DFT results

Experiment gives unstrained O3 Pb1 Ti1 (P4mm) a volume of 12.63 Å³/atom (diffraction). At the PBEsol level, O3 Pb1 Ti1 (space group P21/m) (-1.5% biaxial strain in the (100) plane) shows a volume of 14.9 Å³ per atom.
At the PBEsol level, Al3 As4 Ga2 In1 Sb2 (space group Cm) (+1.5% uniaxial strain along [100]) shows a volume of 25.7 Å³ per atom.
According to r2SCAN, C1 Si3 Sn4 (space group P3m1) has a volume of 24.4 Å³ per atom.
According to HSE12s, C3 Si5 (space group R3m) (-2% uniaxial strain along [0001]) has a volume of 12.1 Å³ per atom.
At the MACE-MPA-0 (machine-learned potential) level, Cd1 In4 O8 Zn1 (space group R3m) (+1.6% biaxial strain in the (0001) plane) shows a volume of 14.1 Å³ per atom.
At the PET-MAD-S 1.6 (machine-learned potential) level, Ca1 O2 Sr1 (space group P4/nmm) (4 + 4 superlattice) shows a volume of 15.6 Å³ per atom.
Measurements on O7 P2 Sr2 (Pna21) find a volume of 14.42 Å³/atom (diffraction). At the r2SCAN level, O7 P2 Sr2 (space group C2/m) shows a volume of 14.7 Å³ per atom.
At the PBEsol level, N1 Ta3 (space group P-6m2) shows a volume of 14.5 Å³ per atom.
According to PBEsol, In1 N4 Sc3 (space group P-43m) has a volume of 14.5 Å³ per atom.
At the PET-MAD-S 1.6 (machine-learned potential) level, Cd3 Hg2 S2 Te3 (space group Imm2) shows a volume of 31.2 Å³ per atom.
At the LDA level, Ca1 La2 Te3 (space group P-3m1) shows a volume of 31.4 Å³ per atom.
According to PBEsol, Cd1 Pb5 Se6 (space group C2/m) has a volume of 27.4 Å³ per atom.